tungsten molybdenum sulfide W3MoS8 in P-6m2
functional: PBE+D3(BJ)
cell parameter a: 3.152 Å
lattice constant c: 24.23 Å
density: 7.199 g/cm³
mean NN distance: 2.405 Å

MgZnO2 in R-3m
functional: SevenNet-l3i5+D3(BJ) (machine-learned potential)
energy difference ΔE with respect to the C2/m ordered configuration: 2.120 meV/atom

lanthanum lead phosphide LaPbP in P-6m2
functional: AM05
formation energy per atom: -0.53 eV/atom

In4NP3 in R3m
functional: PBE
density: 4.946 g/cm³
mean NN distance: 2.430 Å
cell parameter a: 4.062 Å
lattice constant c: 39.91 Å
mean radius of the first coordination shell around the indium site: 2.485 Å

cesium iron sulfide CsFeS2 in Immm, +1.5% uniaxial strain along [010], other dimensions held
functional: PBE
remark: doubtful: it relaxed to a cell whose proportions differ from the given one's by over 8%
effective mass of electrons: 3.21 m_0

CuPt-ordered Ga2PAs, +1.5% biaxial strain in the (11-20) plane
functional: vdW-DF2
remark: without LO-TO splitting
maximum zone-center phonon frequency (no LO-TO splitting): 300 cm-1

hafnium zirconium oxide HfZr2O6 in C2
functional: revPBE
remark: doubtful
directional harmonic mean hole mass ⟨1/mh*⟩⁻¹: 2.165 m_0

CuGaAl intermetallic in Pmmm
functional: PBEsol
formation energy per atom: -0.01 eV/atom

PtCoGeSi in Pmc2_1, -4.5% uniaxial strain along [100]
functional: PBE
cell parameter a: 3.319 Å
unit-cell parameter b: 6.216 Å
lattice constant c: 5.487 Å
density: 10.41 g/cm³
mean NN distance: 2.330 Å
d_min(Ge–first shell): 2.364 Å

Ta2SSe3 in R3m
functional: TPSS
remark: doubtful: it includes the strain energy of another functional's geometry
formation energy per atom: -0.87 eV/atom

LiCuIBr in R3m
functional: PET-MAD-S 1.6 (machine-learned potential)
atomic volume: 26.3 A^3/atom

ZrMo3Se3Te5 in Pm, +2.25% biaxial strain in the (001) plane, other dimensions held
functional: PBE+D3(BJ)
mean NN distance: 2.658 Å
d_min(Mo–first shell): 2.523 Å
longest Mo–neighbour distance in the first coordination sphere: 3.014 Å

CO2 in P6_322
functional: SevenNet-0 (machine-learned potential)
atomic volume: 9.1 A^3/atom
measured: CO2 (Pa-3): volume = 14.82 Å³/atom (150 K, diffraction)

Si2GeSn in P3m1, +1.2% biaxial strain in the (10-10) plane
functional: PET-MAD-S 1.6 (machine-learned potential)
atomic volume: 24.7 A^3/atom

3R-ScCuO2, at 1.5 GPa
functional: MACE-MPA-0+D3(BJ) (machine-learned potential)
atomic volume: 12.7 A^3/atom
measured: ScCuO2 (R-3m) at ambient pressure: volume = 12.75 Å³/atom (diffraction)

Sr3NbRu2O9 in Cmmm, -1% biaxial strain in the (001) plane
functional: revPBE
D(E) averaged from about 0.4 eV below to about 0.4 eV above EF: 0.349 states/eV per atom
spin polarisation in the vicinity of the Fermi level: -43.67 %
largest atomic spin magnetic moment: 1.050 μB

yttrium aluminum nitride Y2Al3N5 in R-3m
functional: PBEsol
calculated band-gap energy: 0.52 eV

TaSi4C5 in P3m1
functional: PET-MAD-S 1.6 (machine-learned potential)
elastic constant C44: 107.0 GPa

C, two-dimensional structure, +1% biaxial strain in its plane
functional: HSE06
remark: doubtful
work function φ: 4.36 eV

holmium cobalt germanide HoCo2Ge in Pnma
functional: PBE
atomic volume: 15.6 A^3/atom

tantalum tungsten molybdenum nitride Ta2W3MoN6 in P3m1
functional: PET-OMat-S (machine-learned potential)
remark: without LO-TO splitting
maximum zone-center phonon frequency (no LO-TO splitting): 693 cm-1

Cs2MnNiI6 in P-3m1
functional: B3LYP
largest atomic spin magnetic moment: 4.452 μB

magnesium mercury selenide MgHgSe2 in R3m, +1.6% biaxial strain in the (0001) plane
functional: PBE
lattice strain Δd/d0 of the (0001) planes: -1.305 %

molybdenum vanadium sulfide MoVS4 in P-6m2
functional: PBEsol
D(E) averaged from about 0.2 eV below to about 0.2 eV above EF: 0.428 states/eV per atom
spin polarisation in the vicinity of the Fermi level: -22.91 %
largest atomic spin magnetic moment: 0.409 μB

Co10NiIr intermetallic in P3m1
functional: PBE
density: 10.25 g/cm³
mean NN distance: 2.466 Å
cell parameter a: 2.547 Å
lattice constant c: 24.23 Å
average of the 12 shortest interatomic distances from the Ir site: 2.590 Å

PtNi3GeSi3 in Pm, -1% biaxial strain in the (010) plane
functional: PBE
cell parameter a: 5.289 Å
unit-cell parameter b: 3.489 Å
lattice constant c: 5.779 Å
density: 8.222 g/cm³
mean NN distance: 2.336 Å
d_min(Pt–first shell): 2.379 Å

Ge2NBr in Pmn21
functional: LDA
effective mass of electrons: 0.36 m_0

SrAg2As2 in P4/nmm
functional: LDA
D(E) averaged from about 0.2 eV below to about 0.2 eV above EF: 0.305 states/eV per atom

NaLiNbO2 in Cm
functional: PET-OMat-S (machine-learned potential)
incompressibility: 72 GPa

NaBaTiBiO6 in F-43m, on the lattice of NaBaZrBiO6
functional: HSE03
calculated smallest valence-to-conduction band gap at the same k-point: 1.301 eV

Ge7Si3 in R3m, +1.6% biaxial strain in the (10-10) plane
functional: PBE
lattice strain Δd/d0 of the (10-10) planes: -0.697 %

ZrSiC2 in P6_3mc, -2.25% uniaxial strain along [0001], other dimensions held
functional: HSE06@PBE
calculated band-gap energy: 1.63 eV